epsilon-Ag2V4O11 (C2/m): calculated and measured properties

Volume
- calculated, SevenNet-0+D3(BJ) (machine-learned potential): 12.31 Å³/atom
- calculated, HSE: 12.28 Å³/atom
- calculated, GGA-PBE: 12.52 Å³/atom
- calculated, r2SCAN+U: 12.32 Å³/atom
- calculated, r2SCAN+rVV10: 11.69 Å³/atom
- calculated, r2SCAN+D4: 11.79 Å³/atom
- calculated, r²SCAN: 11.97 Å³/atom
- calculated, PBE+U: 12.62 Å³/atom
- calculated, MACE-MPA-0 (machine-learned potential): 12.92 Å³/atom
- expt.: 12.13 Å³/atom (diffraction)